Within r²SCAN+U+rVV10, the (111) surface plane of Ba$_{2}$TiOF$_{6}$ in Cc, #9 is found to have a surface energy σ of 0.69 J m⁻². TbCo4Ga in P6/mmm was studied in r²SCAN (remark: 4f moments left out), where its maximum magnetic moment on an individual atom equals 1.78 μB, its net magnetization equals 0.00 T, its modulus of the electron spin polarization P(E$_{F}$) equals 0.00 % and its energy gain of the FM state over the most stable alternative spin configuration equals -19 meV per magnetic atom. In experiments on TbCo4Ga (alloy, P6/mmm), the saturation moment per atom is 0.6667 μB (4 K, magnetisation to 9 T). Within Boltzmann equation in r²SCAN, with Sn's mass set to 72.6, ZrSn2O6 in P-31m (temperature: 300, mass of: Sn, mass: 72.6) is found to have a directionally averaged κ$_{L}$ at room temperature from the r2SCAN phonon BTE with one element's mass altered of 18.23 W/(m K), a maximum directional κ$_{L}$ at room temperature from the r2SCAN phonon Boltzmann transport equation with one element's mass modified of 18.53 W/(m K), a lattice thermal conductivity along the least conductive direction at room temperature (BTE, r2SCAN, one element's atomic mass modified) of 17.64 W/(m K), a ratio of κ$_{ph}$ along the most conductive direction to that along the least conductive at room temperature with one element assigned a different mass (Boltzmann transport, r²SCAN meta-GGA) of 1.05, a mean phonon thermal conductivity of the isotopically pure crystal at room temperature from the Boltzmann transport equation in r2SCAN, with the mass of one element altered of 18.62 W/(m K) and a mean phonon Γ/ω at room temperature (r2SCAN BTE, atomic mass of one species altered) of 1.10 %. SrZn$_{5}$ in Pnma, #62 was studied in r²SCAN, where its ρ$_{calc}$ equals 6.12 g/cm³, its E$_{hull}$ (compound itself excluded from the hull) equals -28 meV/atom, its cohesive energy equals 1.78 eV per atom and its density of states at the Fermi level equals 0.38 per eV per atom. HfMn$_{2}$Ga$_{5}$ in I4/mmm, #139 was studied in r²SCAN+DMFT at 600 K with a fixed double counting, paramagnetic, with an assumed rate for phonons, where its paramagnetic-state electrical resistivity at 600 K from dynamical mean-field theory equals 158 μΩ cm and its paramagnetic-state thermoelectric power at 600 K from dynamical mean-field theory equals -1 μV K⁻¹. Within HSE06, Ag$_{2}$ZnSnSeS$_{3}$ in Cm, #8 is found to have a calculated smallest direct gap of 1.12 eV. BaPtZn$_{3}$ in Imma, #74 was studied in r²SCAN, where its formation energy per atom equals -0.52 eV per atom. The (301) surface plane of Sc$_{4}$CoPt in I422, #97 was studied in r²SCAN, where its workfunction equals 3.23 eV. Within r²SCAN+U with the gap of HSE06, with independent particles, MnGa(BO$_{3}$)$_{2}$ in P$\bar{1}$, #2 is found to have an imaginary refractive index k of the film at 365 nm of 0.04 and a real part of the film's complex refractive index at 365 nm of 2.07. Within PBEsol, with HSE06's band energies, YAlCO in P6$_{3}$mc, #186 is found to have an acoustic-phonon contribution to the hole resistivity, to the nearest 5% of 20 %, a τ$_{m}$ (holes) of 23 fs, a c-axis hole mobility (tetragonal, trigonal or hexagonal crystal) of 13 cm2/V·s, a μ$_{h}$ (best axis, full matrix elements) of 55 cm2/V·s, a p-type Seebeck coefficient magnitude predicted by that model for 10¹⁸ carriers/cm³ of 510 μV K⁻¹ and a HSE06 valence-band density-of-states mass of 1.50 m0. Within DD-r²SCANH with spin-orbit coupling, gamma-indium(III) selenide is found to have a bandgap difference (lowest direct − fundamental, DD-r2SCANH) of 0.00 eV. Within r²SCAN, Pt$_{3}$Ag$_{4}$ in R$\bar{3}$m, #166 is found to have a net magnetic moment μ of 0.00 Bohr magnetons per atom. Within PBEsol, palladium is found to have an average volume per atom of 14.6 Å³ per atom. As measured, it has a volume of 14.75 Å³/atom (diffraction). Ag$_{2}$BeGeS$_{4}$ in I$\bar{4}$, #82 was studied in a thermal average over PBEsol's bands (fitted to HSE06's, with spin-orbit coupling), where its hole transport effective mass m*$_{σ}$ from HSE06 bands equals 1.306 m0. SnNbSe$_{2}$ in P$\bar{6}$m2, #187 was studied in r²SCAN, where its ratio of the second-largest to the largest principal plasma energy equals 1, its flat-surface absorptance averaged over the solar spectrum equals 50 %, its T$_{vis}$ (daylight, 200 nm thick film) equals 0.00 %, its LSPR quality factor −ε′/ε″ (λ = 555 nm) equals 0.00, its R(555 nm) equals 39 % and its 555 nm reflectivity contrast between light polarizations equals 6 points. Within r²SCAN+rVV10, the (100) surface plane of Y$_{5}$Hg$_{2}$Te$_{2}$ in Cmce, #64 is found to have a surface energy σ of 0.61 J m⁻². Ta2V2CN in Cm was studied in r²SCAN, where its net magnetic moment μ equals 0.00 Bohr magnetons per atom. Fe$_{2}$CoPt$_{4}$Cu in P4mm, #99 was studied in r²SCAN, where its formation energy per atom equals -0.26 eV per atom. Within r²SCAN+rVV10, HgGeSe in Cmme is found to have a formation energy per atom of -0.07 eV per atom. Within HSE06, K2Dy4Cu4S9 in C2/m (remark: 4f levels left out) is found to have a calculated smallest direct gap of 1.95 eV. HgSiSb$_{2}$ in I$\bar{4}$2d, #122 was studied in Boltzmann equation in r²SCAN+rVV10 (remark: without scattering by electrons), where its κ$_{L}$ anisotropy (max/min) at room temperature from the r²SCAN phonon BTE equals 1.16, its lattice thermal conductivity along the least conductive direction at room temperature (BTE, r2SCAN) equals 1.22 W/(m K) and its κ$_{l}$,avg (300 K, phonon BTE, r2SCAN) equals 1.35 W/(m K). Within r²SCAN, of the electrons alone, at long wavelengths, Zr2TiO6 in Pbcn is found to have a birefringence of 0.169 and a refractive index of 2.327. fersmite (calcium metaniobate) was studied in PBEsol, where its bulk modulus K equals 101 GPa. CuGa$_{3}$As$_{2}$Se$_{2}$ in P$\bar{4}$m2, #115 was studied in r²SCAN, where its electronic dielectric permittivity ε$_{el}$ (r2SCAN meta-GGA) equals 11.43.